Simulation summary

[EAM (force field)] NiCo2PtAl2 intermetallic [P-4m2] (remark: doubtful: it relaxed to a cell whose proportions differ from the given one's by over 8%): cell volume per atom = 16 Å3/atom
[DFT-PBE] LiAgP2S6 [C2]: calculated E_g (direct) = 1.518 eV
[MACE-MPA-0 (machine-learned potential)] CSi2N4 [P21/m], +2% [010] uniaxial strain, lateral dimensions fixed: energy difference ΔE with respect to the unstrained lattice = 4.708 meV per atom, axial stress under uniaxial loading (tensile positive) = 8.014 GPa
[MACE-MPA-0 (machine-learned potential)] ordered Hg0.5Cd0.5Te [P63mc] (remark: without LO-TO splitting): highest phonon wavenumber at q = 0 (without LO–TO splitting) = 145 cm⁻¹
[PET-OMAD-S (machine-learned potential)] Hf2TiNbN4 [Pmn21]: frequency of the lowest Γ-point optical mode (negative values denote imaginary frequencies) = 92.89 cm⁻¹
[DFT-PBE] CaZrRh2In10 intermetallic [Pmmm], -2.4% axial strain in the [001] direction: lattice constant a = 4.672 Å, unit-cell edge length b = 7.500 Å, c = 9.102 Å, mass density = 7.734 g/cm^3, ⟨d_NN⟩ = 2.872 Å, distance from rhodium to the closest atom in its first coordination shell = 2.727 Å
[DFT-PBEsol] cobalt nickel silicide Co4NiSi10 [I4/mmm]: lattice constant a = 3.761 Å, c = 26.63 Å, mass density = 5.072 g/cm^3, ⟨d_NN⟩ = 2.293 Å
[SevenNet-l3i5 (machine-learned potential)] ordered Sn0.25Si0.75O2 [C2] (remark: without LO-TO splitting): highest phonon wavenumber at q = 0 (without LO–TO splitting) = 1152 cm⁻¹
[MACE-MPA-0 (machine-learned potential)] TaSbS5 [I4mm] (remark: without LO-TO splitting): highest phonon wavenumber at q = 0 (without LO–TO splitting) = 443 cm⁻¹
[MACE-MPA-0 (machine-learned potential)] LiNiSi2 [Cmcm] (remark: doubtful: it relaxed to a cell whose proportions differ from the given one's by over 8%): frequency of the lowest Γ-point optical mode (negative values denote imaginary frequencies) = 97.49 cm⁻¹
[DFT-PBEsol] CsCl-type RuSi [Pm-3m]: cell volume per atom = 12 Å3/atom
[DFT-PBE] beta-BiPd, (001) biaxial strain, ε_∥ = +1%, ε_⊥ = 0: DOS within ~0.4 eV of E_F = 0.478 states/eV per atom, mean in-plane stress (negative in compression) = 1.806 GPa
[DFT-PBEsol] MgTiGeO5 [Amm2]: frequency of the lowest Γ-point optical mode (negative values denote imaginary frequencies) = 114.4 cm⁻¹
[PET-OMat-S (machine-learned potential)] Co2Pt3Ni intermetallic [C2/m]: cell volume per atom = 14 Å3/atom
[GFN1-xTB (tight binding)] Co3NiGeSi3 [R3], (0001) plane strained biaxially by +1%: energy difference ΔE with respect to the unstrained lattice = 1.656 meV per atom, mean in-plane stress (negative in compression) = 2.074 GPa
[PBE+D3(BJ)] 2H-SnS2 [P-3m1], (0001) biaxial strain, ε_∥ = +3%, ε_⊥ = 0: energy difference ΔE with respect to the unstrained lattice = 18.70 meV per atom, mean in-plane stress (negative in compression) = 4.187 GPa
[DFT-PBE] ordered CdS0.75Te0.25 [Amm2]: cell volume per atom = 28 Å3/atom
[PBE+U] silver copper vanadium oxide AgCu2VO4 [C2/c]: lattice constant a = 9.934 Å, unit-cell edge length b = 5.031 Å, c = 9.996 Å, conventional unit cell angle β = 118.2 °
[GFN1-xTB (tight binding)] Pd: cell volume per atom = 16 Å3/atom; vs experiment: volume 14.71 Å³/atom (diffraction)
[DFT (LDA)] ordered Mg0.75Cd0.25Te [P-43m]: isotropic shear modulus μ (Hill approximation) = 12.98 GPa, Hill Young's modulus E_H = 35.24 GPa, second-order elastic constant C11 = 52.07 GPa, second-order elastic constant C12 = 35.85 GPa, second-order elastic constant C44 = 17.79 GPa
[DFT-PBEsol] molybdenum iron phosphide MoFeP [Pnma], +1.5% axial strain in the [001] direction: DOS within ~0.4 eV of E_F = 0.821 states/eV per atom, energy difference ΔE with respect to the unstrained lattice = 3.244 meV per atom, axial stress under uniaxial loading (tensile positive) = 5.943 GPa
[DFT (r2SCAN)] tantalum titanium silicide TaTiSi2 [R-3m], (0001) plane strained biaxially by -1%: DOS within ~0.2 eV of E_F = 0.557 states/eV per atom, average v_F = 4.448 10⁵ m/s
[DFT (r2SCAN)] polar orthorhombic HfO2 [Pca21] (remark: doubtful: it includes the strain energy of another functional's geometry): relative total energy (P21/c phase taken as zero) = 20.84 meV per atom
[rVV10] Cu2HgSiO4 [P-3m1]: DOS within ~0.2 eV of E_F = 0.419 states/eV per atom, spin polarization ratio near the Fermi energy = -36.20 %, largest local magnetic moment (spin contribution) = 0.143 μ_B